Crystal & Space group & System & Functional & Remark & Result & expt. \\
\hline
NaV$_{6}$O$_{15}$ & P$\bar{1}$ & - & r²SCAN & - & elongation ratio of the Wulff shape 1.19; ECS flatness 2.04; Wulff area ratio A$_{hkl}$/A$_{total}$ for the dominant form 45 %; weighted surface energy of the Wulff shape 0.40 J m-2; formation energy E$_{f}$ of 5 nm NPs -2.471 eV atom⁻¹; Wulff shape sphericity Ψ 0.80 & - \\
Lu$_{3}$Y$_{3}$Ni$_{2}$ & Amm2 & - & r²SCAN & - & calculated E$_{gap}$ 0.00 eV & - \\
Ruddlesden–Popper SrNd$_{2}$Al$_{2}$O$_{7}$ & - & - & HSE & - & enthalpy of formation -3.31 eV atom⁻¹ & - \\
Co3InN & Pm-3m & (211) surface & r²SCAN & - & surface energy γ 1.66 J m-2 & - \\
UAl26B54 & P6/mmm & no spin & r²SCAN & - & calculated E$_{gap}$ 0.00 eV & - \\
Th2C & R-3m & (10-14) surface & r2SCAN+rVV10 & - & surface energy γ 1.21 J m-2 & - \\
V$_{15}$OsB$_{16}$ & P$\bar{4}$m2 & - & r²SCAN & - & calculated E$_{gap}$ 0.00 eV & - \\
Rh$_{2}$NbAl & P4/mmm & - & r²SCAN & - & enthalpy of formation -0.84 eV atom⁻¹ & - \\
NaLi3CdGe2TeSe6 & Cc & - & r2SCAN+rVV10 & - & crystallographic density D$_{x}$ 4.13 g cm⁻³; energy relative to competing phases 21 meV per atom; crystal binding energy relative to isolated atoms 3.27 eV atom⁻¹ & - \\
(11$\bar{2}$) K$_{2}$PbSnCl$_{6}$ surface & P2$_{1}$/c & - & r2SCAN+rVV10 & - & IP 5.88 eV & - \\
GaAl2Te3 & C2/m & - & r2SCAN+rVV10 & - & calculated E$_{gap}$ 1.62 eV & - \\
AuScO$_{2}$ & P6$_{3}$/mmc & - & r²SCAN & - & enthalpy of formation -2.43 eV atom⁻¹ & - \\
BaLaCuS$_{3}$ & Pnma & - & r²SCAN & - & calculated E$_{gap}$ 1.28 eV & - \\
Pb$_{2}$Pa$_{2}$O$_{7}$ & Fd$\bar{3}$m & - & HSE & - & calculated smallest valence-to-conduction band separation at the same k-point 2.72 eV & - \\
TiGeO$_{3}$ & R$\bar{3}$ & - & r2SCAN+U & - & G 24 GPa; Young modulus 60 GPa & - \\
Lu$_{2}$CuO$_{4}$ & I4/mmm & - & r2SCAN+U & - & enthalpy of formation -2.97 eV atom⁻¹ & - \\
CdS & P4/nmm & (001) surface & HSE06, as a correction to r2SCAN+rVV10 & - & HSE06 E$_{vac}$ − E$_{VBM}$ at the most stable surface 6.85 eV; electron affinity (EA) from the HSE06 hybrid functional 4.82 eV & CdS (P63mc): ionisation energy 7.26 eV (photoemission), electron affinity 4.6 eV \\
Cd$_{3}$Ga$_{2}$S$_{6}$ & Fdd2 & - & r²SCAN & - & crystallographic density D$_{x}$ 4.31 g cm⁻³; energy relative to competing phases 35 meV per atom; crystal binding energy relative to isolated atoms 3.20 eV atom⁻¹ & - \\
PbSe (lead selenide) & Cmcm & (010) surface & r2SCAN+rVV10 & the crystal distorts in a learned potential & electron affinity (semilocal DFT) 3.50 eV; ionisation potential from a semi-local functional 4.53 eV & PbSe (Fm-3m): electron affinity 4.2 eV \\
(100) ReOsSi$_{2}$P surface & Pbcn & - & r²SCAN & may be polar & surface energy γ 2.28 J m-2 & - \\
Hf7SnO16 & P2 & - & r²SCAN & - & enthalpy of formation -3.53 eV atom⁻¹ & - \\
LiPtBi & P6$_{3}$/mmc & - & r2SCAN+rVV10 & - & crystallographic density D$_{x}$ 11.87 g cm⁻³; crystal binding energy relative to isolated atoms 3.86 eV atom⁻¹; DOS at E$_{F}$ 0.30 per eV per atom & - \\
AgZnAlTe$_{3}$ & Cm & - & HSE & - & calculated E$_{gap}$ 1.57 eV & - \\
Mg$_{9}$Zn$_{2}$As$_{4}$Te$_{5}$ & I$\bar{4}$m2 & - & HSE & - & calculated E$_{gap}$ 1.54 eV & - \\